First-principles data

Lu6 Mo1 Sb2 [P$\bar{6}$2m]; r2SCAN+rVV10; volume: 25 Å³/atom; vs measured: volume = 25.83 Å³/atom (diffraction)
Ba1 Pd5 Si2 [Immm]; DFT-r2SCAN; volume: 18 Å³/atom
Ga5 Nd3 O12 [Ia$\bar{3}$d]; DFT-r2SCAN; volume: 12 Å³/atom
C26H32N2NiO2S4 [P-1]; r2SCAN+rVV10; volume: 10 Å³/atom
B3 Co1 Hf1 [Cmcm]; DFT-r2SCAN; volume: 9 Å³/atom
Rb2 Se4 Ta1 Tl1 [I$\bar{4}$2m]; r2SCAN+rVV10; volume: 33 Å³/atom
Ba2 Ir1 O12 Rh3 [R3m]; DFT-r2SCAN; volume: 14 Å³/atom
Cd2 K2 S1 Te2 [C2/m]; r2SCAN+rVV10; volume: 32 Å³/atom
Mg3Rh2CuIn3 [P-62m]; DFT-r2SCAN; volume: 18 Å³/atom
Ag1 Pd2 Zn1 [P4/mmm]; DFT-r2SCAN; volume: 15 Å³/atom
Cd1 F6 Hg1 Pb1 [P$\bar{3}$1c]; DFT-r2SCAN; volume: 17 Å³/atom
Na2SiP2 [Ibam]; DFT-r2SCAN; volume: 22 Å³/atom
Ge1 La2 Zn3 [Pmm2]; DFT-r2SCAN; volume: 23 Å³/atom
C10H10LiNO3 [C2]; r2SCAN+rVV10; volume: 9 Å³/atom
Br3 F5 Pu3 [P$\bar{6}$2m]; r2SCAN+rVV10; volume: 24 Å³/atom
Ca1 Ga3 Y1 [Cmcm]; DFT-r2SCAN; volume: 23 Å³/atom
Fe1 Ta5 [C2/m]; DFT-r2SCAN; volume: 17 Å³/atom
graphite (carbon) [P6$_3$/mmc]; r2SCAN+rVV10; volume: 9 Å³/atom; vs measured: volume = 8.82 Å³/atom (diffraction)
La1 Pt1 Zn3 [Cmcm]; DFT-r2SCAN; volume: 19 Å³/atom
Ba2 S6 Se1 [P$\bar{1}$]; r2SCAN+rVV10; volume: 28 Å³/atom
Ag1 Ca2 Pd4 Sb3 [P$\bar{4}$m2]; DFT-r2SCAN; volume: 22 Å³/atom
Cd1 K6 Pb8 [C2/m]; DFT-r2SCAN; volume: 38 Å³/atom
AgIrBr4 [C2/m]; r2SCAN+rVV10; volume: 25 Å³/atom
Co5 Ir4 Rh1 [P$\bar{1}$]; DFT-r2SCAN; volume: 13 Å³/atom
Ag6 Mg1 Zn12 [R$\bar{3}$m]; DFT-r2SCAN; volume: 16 Å³/atom
TiFe2Pd6 [Fmmm]; DFT-r2SCAN; volume: 15 Å³/atom
Nb2 Pd1 Ta2 [Fmmm]; DFT-r2SCAN; volume: 17 Å³/atom
As2 Pt2 Sr1 Y1 [P6$_3$/mmc]; DFT-r2SCAN; volume: 22 Å³/atom
Ru1 Y2 Zr1 [Imm2]; DFT-r2SCAN; volume: 24 Å³/atom
Al1 Ca2 Ge4 Pt3 [P$\bar{4}$m2]; DFT-r2SCAN; volume: 19 Å³/atom
BaCa2Zn6 [P6/mmm]; DFT-r2SCAN; volume: 24 Å³/atom
O1 Pt3 Ti5 [P6$_3$/mcm]; DFT-r2SCAN; volume: 14 Å³/atom